Ca3S2Se in P-6m2; DFT-PBEsol; atomic volume 23.6 Å³/atom
CrSBr, sheet, -1.2% uniaxial strain in its plane, at right angles to a shortest lattice vector; PBE+U; largest atomic spin magnetic moment 2.971 μB
ScAlO3 in R3c, +3% biaxial strain in the (0001) plane, other dimensions held; DFT-PBEsol (remark: without LO-TO splitting); highest optical phonon frequency at Γ 639 cm⁻¹
orthorhombic ordered W0.25Mo0.75Se2 in Pmm2, No. 25; DFT-PBEsol (remark: doubtful: it includes the strain energy of another functional's geometry); E_form -0.65 eV per atom
rock salt aluminium nitride, biaxially strained by -1% in the (001) plane; DFT-PBE; theoretical density 4.089 g/cm^3; ⟨dNN⟩ 2.014 angstrom; shortest N nearest-neighbour distance 2.014 angstrom; maximum distance from N to its first-shell neighbors 2.051 angstrom; out-of-plane strain normal to (001) 0.818 % [lab value: unstrained AlN (P63mc): density = 3.3 g/cm³ (ceramic, 99% purity)]
SnMgO2, two-dimensional (2D) nanosheet, +3% uniaxial strain along the shortest lattice vector, other dimensions fixed; PBE+D3 (remark: doubtful); electron affinity 1.04 eV
ZrNF in F-43m, +1% uniaxial strain along [001]; GW (G₀W₀@PBE); theoretical energy gap 4.33 eV
monoclinic Cu7Zn in P2/m, No. 10, biaxially strained by -0.8% in the (001) plane; DFT-PBE; maximum distance from Cu to its first-shell neighbors 2.611 angstrom; out-of-plane strain normal to (001) 0.570 %
W2MoSi6 in C222, +6.75% shear strain between [100] and [001]; DFT-PBE; ⟨dNN⟩ 2.528 angstrom; shortest Si nearest-neighbour distance 2.525 angstrom; maximum distance from Si to its first-shell neighbors 2.735 angstrom
orthorhombic RuIrAg2Al5 in Pmm2, No. 25; DFT-PBEsol; atomic volume 18.0 Å³/atom
trigonal In2B5AlN8 in P3m1, No. 156; DFT-PBE; atomic volume 8.7 Å³/atom
orthorhombic MgHf2O5 in Cmcm, No. 63, biaxially strained by -0.5% in the (010) plane; DFT-PBEsol; atomic volume 13.0 Å³/atom
PtIrGeSi in Pmn21, -2% uniaxial strain along [010]; DFT-PBE; density of electronic states g(E) within roughly 0.2 eV on either side of the Fermi level 0.145 states/eV per atom; E(ε) − E(0) 5.661 meV per atom; uniaxial stress (tension positive) -5.934 GPa
tetragonal ordered Sc0.5Al0.5N in P4/mmm, No. 123, [100] axis strained by +2%, remaining dimensions unchanged; GW (G₀W₀@PBE); theoretical energy gap 1.71 eV
monoclinic Zn2VSeO7 in P21, No. 4; PBE+U; E_form -1.68 eV per atom
orthorhombic YSc4InN6 in Amm2, No. 38; DFT-r2SCAN; a-axis lattice constant 4.616 angstrom; b lattice parameter 11.33 angstrom; unit-cell parameter c 6.569 angstrom; theoretical density 4.522 g/cm^3; ⟨dNN⟩ 2.155 angstrom; shortest In nearest-neighbour distance 2.221 angstrom
TiMoN2 in P-3m1, P-3m1 order with 62% unlike pairs; DFT-PBE; atomic volume 9.9 Å³/atom
cubic Co2BeGa in Fm-3m, No. 225; MS2; average Fermi velocity 6.349 10⁵ m/s
orthorhombic Sc2AlN3 in Immm, No. 71; DFT-PBE; E_form -1.58 eV per atom
tetragonal GaAl6Sb7 in I-4m2, No. 119; DFT-PBEsol; mh* (harmonic average over directions) 0.154 m_e
cubic Al2PdAu in Fm-3m, No. 225; r²SCAN+rVV10; bulk modulus 164 GPa
alpha-gallium mononitride, biaxially strained by -1% in the (0001) plane; DFT-PBE; atomic volume 11.6 Å³/atom [lab value: unstrained GaN (P63mc): volume = 11.52 Å³/atom (diffraction)]
monoclinic PtNi3Ge2Si2 in Pm, No. 6; PET-OMat-S (machine-learned potential); atomic volume 13.7 Å³/atom
tetragonal CoPtAl2 in P4/mmm, No. 123, biaxially strained by -1% in the (001) plane; DFT-PBE; magnetization M 0.20 μB per atom
tetragonal CaMnF4 in I4/mcm, No. 140, biaxially strained by +2.4% in the (001) plane; SevenNet-l3i5 (machine-learned potential) (remark: without LO-TO splitting); highest optical phonon frequency at Γ 415 cm⁻¹
CdInAlO4 in R3m, at 4.5 GPa; DFT-PBE; a-axis lattice constant 3.323 angstrom; unit-cell parameter c 27.11 angstrom; theoretical density 6.115 g/cm^3; ⟨dNN⟩ 2.000 angstrom; shortest O nearest-neighbour distance 1.843 angstrom; maximum distance from O to its first-shell neighbors 2.217 angstrom
RbAlO2 in Fd-3m; WC; theoretical energy gap 3.36 eV
LaAsO4 in I41/amd, at 16 GPa; DFT (LDA); a-axis lattice constant 7.048 angstrom; unit-cell parameter c 6.363 angstrom; theoretical density 5.838 g/cm^3; ⟨dNN⟩ 1.778 angstrom; volumetric strain -9.175 %
trigonal ordered In0.25Ga0.25Al0.5N in P3m1, No. 156, (0001) plane strained biaxially by +2%, remaining dimensions unchanged; DFT-PBE; mh* (harmonic average over directions) 0.630 m_e; E(ε) − E(0) 11.44 meV per atom; average in-plane normal stress (+ tensile, − compressive) 7.284 GPa
hexagonal Y2SeTe2 in P-6m2, No. 187; MACE-MPA-0 (machine-learned potential) (remark: without LO-TO splitting); highest optical phonon frequency at Γ 236 cm⁻¹
monoclinic MnFeGaAs in P21, No. 4; DFT-PBEsol; magnetization M 0.75 μB per atom
NbSiO4 in P2; DFT (LDA) (remark: doubtful: it includes the strain energy of another functional's geometry); E_form -2.66 eV per atom